DFT results

Measurements on Kr (Fm-3m) find a band gap of 11.6 eV (exciton series limit in absorption and reflection).
Q: What does DD-RSH-CAM give for cubic krypton (Kr) (space group Im3̄m)?
A: The computed smallest direct gap is 12.57 eV.

Task: estimate the DFT-LDA result for Pt4PdNi5 (space group P4/mmm).
Answer: bulk modulus 253 GPa